Calculated properties

At the GGA-PBEsol level, LaPt₅ (space group P6/mmm, no. 191) (-0.8% uniaxial strain along [1-100]) (remark: doubtful) shows a DOS near EF (about ±0.2 eV) of 0.714 states/eV per atom. At the r²SCAN level, MgSc2GeO6 (space group P21/c) (at 15 GPa) shows a static dielectric constant ε0 of 16.6. According to PBE+D3(BJ), CdTe₂Zn (space group P3m1, no. 156) has a lowest zone-center optical phonon frequency (negative if imaginary) of 27.24 1/cm. According to r²SCAN, wurtzite GaN (-2% biaxial strain in the (0001) plane) has a strain energy per atom of 13.36 meV atom⁻¹ and an average of the two in-plane principal stresses (tension taken as positive) of -9.705 GPa. According to EAM (force field), MoW (space group Cmme, no. 67) (+2% biaxial strain in the (010) plane, other dimensions held) has a strain energy per atom of 24.85 meV atom⁻¹ and an average of the two in-plane principal stresses (tension taken as positive) of 11.96 GPa. At the HSE06+D3(BJ) level, Se (space group C2/m, no. 12) shows a calculated energy gap of 0.00 eV. Experiment gives Se (hexagonal, P3121) a band gap of 1.74 eV (300 K, direct). At the PBE0 level, CaO₁₂Pb₂SrTi₄ (space group I4/mmm, no. 139) shows a calculated minimum direct band gap of 4.090 eV. According to GFN1-xTB (tight binding), lonsdaleite-type Sn has a lowest zone-center optical phonon frequency (negative if imaginary) of 22.06 1/cm. At the LDA level, W2ZrS6 (space group P3m1) (remark: doubtful) shows a DOS near EF (about ±0.2 eV) of 0.144 states/eV per atom. At the GGA-PBE level, C₆HfTa₄W (space group P3m1, no. 156) shows a calculated energy gap of 0.00 eV. At the GGA-PBE level, FeSi-type CoGe shows a crystallographic density Dx of 8.755 g/cm³, a nearest-neighbor distance averaged over all atoms of 2.383 Å, a lattice constant a of 4.639 Å and a mean bond length between the Ge site and its 13 nearest neighbours of 2.669 Å. When it is measured, a = 4.631 Å (cubic B20 (FeSi type), powder, earlier published value). When CoGe (Ni3Sn4 type, C2/m) is measured, the density is 8.24 g/cm³ (pycnometric). According to LDA, MoTi (space group Cmmm, no. 65) (-0.5% uniaxial strain along [010]) has a volume per atom of 15.1 Å3/atom. At the LDA level, Mo₃S₃Te₅W (space group Pm, no. 6) (at 1 GPa) shows a calculated energy gap of 0.62 eV. According to GW (G0W0 from PBE), Ga2AlP2As (space group P3m1) (on the lattice of In2AlP2As) has a calculated energy gap of 0.53 eV. At the GGA-PBEsol level, CGe₂Si₃ (space group P3m1, no. 156) (+2.25% biaxial strain in the (0001) plane, other dimensions held) shows a strain energy per atom of 10.08 meV atom⁻¹ and an average of the two in-plane principal stresses (tension taken as positive) of 4.209 GPa. According to GGA-PBE, BaO₃Ti (space group P6₃/mmc, no. 194) has a calculated energy gap of 1.72 eV. In the lab, BaO3Ti (P4mm) shows a band gap of 3.15 eV. According to GGA-PBE, Al₂GaInN₄ (space group Pm, no. 6) (+2.25% biaxial strain in the (010) plane) has a calculated minimum direct band gap of 1.433 eV. At the HSE06@PBE level, BGaNP (space group P-6m2, no. 187) (-1.2% biaxial strain in the (0001) plane) shows a calculated energy gap of 0.60 eV. At the GGA-PBE level, Ba₃Ni₄Pb₄ (space group I-43m, no. 217) shows a formation energy from the elements of -0.18 eV/atom. At the GFN1-xTB (tight binding) level, 1T-PtS₂ (-1.2% biaxial strain in the (0001) plane) (remark: without LO-TO splitting) shows a highest optical phonon frequency at Γ of 243 1/cm. Experiment gives PtS2 (P-3m1) a highest zone-centre phonon of 343 cm⁻¹ (film, Raman). At the LDA level, AsB₂N (space group P3m1, no. 156) (on the lattice of B2NP) shows a DOS near EF (about ±0.4 eV) of 0.224 states/eV per atom. At the HSE06@PBE level, Al₂BaHfO₆ (space group R32, no. 155) shows a calculated minimum direct band gap of 5.094 eV. According to GGA-PBE, CdK₂Se₄Si (space group I-4, no. 82) (+1.5% uniaxial strain along [110]) (remark: without LO-TO splitting) has a highest optical phonon frequency at Γ of 394 1/cm. At the GGA-PBE level, Al₂LaO₆Sb (space group R32, no. 155) shows a calculated minimum direct band gap of 1.858 eV.